DFT results

Formula & Symmetry & System & Functional & Computed band gap [eV] & experiment \\
\hline
Ga & R$\bar{3}$m, no. 166 & -0.75% biaxial strain in the (0001) plane & HSE06 & 0.00 & unstrained Ga (Cmce): band gap = 0 eV (a metal, no gap) \\
Al$_{6}$C$_{3}$N$_{2}$ & R$\bar{3}$m, no. 166 & - & PBEsol & 0.00 & - \\
tin palladium selenide (Sn$_{6}$PdSe$_{2}$) & P$\bar{6}$2m, no. 189 & - & PBEsol+DMFT & 0.00 & - \\
Mg2CdZnS4 & Cm & - & rSCAN & 2.61 & - \\
AgGe$_{2}$As$_{3}$ & Imm2, no. 44 & - & HSE06 & 0.00 & - \\
Zr-Fe-Co compound ZrFeCo$_{4}$ & F$\bar{4}$3m, no. 216 & -3.6% biaxial strain in the (001) plane, other dimensions held & LDA & 0.00 & - \\
Cr-Zn compound CrZn$_{12}$ & Im$\bar{3}$, no. 204 & on the lattice of CrAl12 & HSE06 & 0.00 & - \\
ordered Si$_{0.5}$Ge$_{0.5}$ & P3m1, no. 156 & - & HSE06 & 1.08 & Si0.5Ge0.5 (alloy, amorphous): optical gap = 1.43 eV (film, hydrogenated a-Si,Ge:H, about 50 at.% Ge, magnetron sputtered, Tauc plot) \\
ordered TaTiS$_{3}$Te$_{0.5}$Se$_{0.5}$ & Cm, no. 8 & - & PBEsol & 0.00 & - \\
yttrium niobium selenide (Y$_{6}$NbSe$_{12}$) & R$\bar{3}$, no. 148 & - & LDA & 0.00 & - \\
ordered In$_{0.375}$Ga$_{0.125}$Al$_{0.5}$Sb$_{0.125}$As$_{0.875}$ & Pm, no. 6 & - & PBEsol+D3(BJ) & 0.00 & - \\
chromium cobalt platinum nitride (CrCo$_{2}$PtN) & P4/mmm, no. 123 & - & LDA & 0.00 & - \\
magnesium lanthanum germanide (Mg$_{3}$La$_{4}$Ge) & P4/mmm, no. 123 & +1% biaxial strain in the (110) plane & MS-B86bl & 0.00 & - \\
fergusonite LaNbO$_{4}$ & - & +0.75% shear strain between [100] and [010] & HSE06 & 5.46 & unstrained LaNbO4 (monoclinic fergusonite, C2/c): band gap = 4.35 eV (powder, UV-vis diffuse reflectance) \\
Zr2W2N3 & C2/m & -0.8% uniaxial strain along [100] & HSE06 & 0.00 & - \\
wolframite-type MnWO4 & - & - & PBEsol+U & 1.57 & - \\
Zr3Si5C8 & P3m1 & - & MGGAC & 1.17 & - \\
ruthenium palladium iridium silicide (RuPd$_{3}$Ir$_{2}$Si$_{3}$) & Ima2, no. 46 & - & HSE12s+SOC & 0.00 & - \\
BaFeSeO6 & No. 5 & ↑↑↓↓ & HSE06 & 3.41 & - \\
AgGaP$_{2}$Se$_{6}$ & P$\bar{3}$1c, no. 163 & +1% biaxial strain in the (0001) plane & r²SCAN+D3(BJ) & 0.75 & unstrained AgGaP2Se6 (α, orthorhombic, Pbca): band gap = 2.6 eV \\
K4Ag3AuZr2S8 & C2 & +0.8% uniaxial strain along [001] & PBEsol & 1.55 & - \\
indium sulfide (InS) & P6$_{3}$/mmc, no. 194 & at 4 GPa & DD-r²SCANH & 2.17 & InS (orthorhombic, Pnnm) at ambient pressure: band gap = 1.9 eV \\
Sc-Ir-Cu compound Sc$_{4}$IrCu$_{3}$ & I4/mmm, no. 139 & I4/mmm order with 42% unlike pairs & HSE06 & 0.00 & - \\
Y-Pd-Cd-Pb compound Y$_{3}$Pd$_{3}$CdPb$_{2}$ & Amm2, no. 38 & - & r2SCAN & 0.00 & - \\
strontium indium oxide (SrIn$_{2}$O$_{4}$) & Ama2, no. 40 & +1.5% biaxial strain in the (001) plane, other dimensions held & HSEsol & 2.72 & SrIn2O4 (Pnma): optical gap = 3.8 eV (from a Tauc plot, at an unstated temperature, by diffuse reflectance, on a powder) \\
Cd4Mg3S2Se5 & R3m & +2.4% biaxial strain in the (11-20) plane, other dimensions held & HSE06 & 0.79 & - \\
C2H8FN4O4P & Cc & -1.6% uniaxial strain along [001] & HSE06+D3 & 6.67 & - \\
bismuth tantalum oxide (BiTaO$_{4}$) & P2/c, no. 13 & on the lattice of InTaO4 & HSE06 & 3.55 & unstrained BiTaO4 (phase not stated): band gap = 2.7 eV \\
C$_{3}$H$_{7}$PO$_{2}$ & P$\bar{1}$, no. 2 & at 1 GPa & HSE06+D3 & 5.51 & - \\
C16Co2F24Se8 & P-1 & - & r²SCAN0 & 1.66 & - \\
C$_{6}$At$_{6}$ & P2$_{1}$/c, no. 14 & - & r²SCAN+D3(BJ) & 0.62 & - \\
cesium bismuth telluride (CsBi$_{4}$Te$_{6}$) & C2/m, no. 12 & +2% biaxial strain in the (100) plane, other dimensions held & HSE06 & 0.87 & unstrained CsBi4Te6 (C2/m): band gap = 0.1 eV (powder, 295 K, infrared diffuse reflectance) \\